First-principles data

vdW-DF-cx predicts that Ir2WSi2 [P-3m1, #164] has a volume per atom of 14.9 A^3/atom.

r²SCAN predicts that Ga5AlP4Bi2 [Pmm2, #25] has a volume per atom of 23.7 A^3/atom.

HISS predicts that AlIn4Sb5 [I-4m2, #119] has a volume per atom of 33.2 A^3/atom.

DFT-LDA predicts that InN (indium mononitride) [P-6m2, #187] has a volume per atom of 12.9 A^3/atom. In experiments on InN (P63mc), the volume is 15.39 Å³/atom (diffraction).

PET-OMAD-S (machine-learned potential) gives B3PAsSb [Cm, #8] (+0.8% uniaxial strain along [100]) a volume per atom of 14.2 A^3/atom.

GGA-PBEsol gives Pt2Nb3Ta5 [Amm2, #38] a volume per atom of 17.0 A^3/atom.

GGA-PBEsol gives CdSiGeO5 [C2/c, #15] a volume per atom of 10.6 A^3/atom.

HSE predicts that BiCdSrK2Sb [I212121, #24] has a volume per atom of 38.1 A^3/atom.

r²SCAN predicts that Ni5V [Cmmm, #65] has a volume per atom of 10.7 A^3/atom.

GGA-PBEsol predicts that ZrBaN2 [P4/nmm, #129] has a volume per atom of 17.9 A^3/atom.

r2SCAN+rVV10 gives IrRb4O4 [C2/m, #12] a volume per atom of 20.8 A^3/atom.

rMS-RPBEl gives RuTaLiSi [F-43m, #216] a volume per atom of 13.6 A^3/atom.

GGA-PBEsol gives Al2HgInZn2 [P4mm, #99] a volume per atom of 18.5 A^3/atom.

r2SCAN+rVV10 gives Nb2ReZn [P4/mmm] a volume per atom of 16.0 A^3/atom.

vdW-DF-C09 predicts that SnZnLi2S4 [I-42m, #121] has a volume per atom of 21.1 A^3/atom.

r²SCAN gives Al4PAs2Sb [I-42m, #121] (+2% uniaxial strain along [100]) a volume per atom of 23.9 A^3/atom.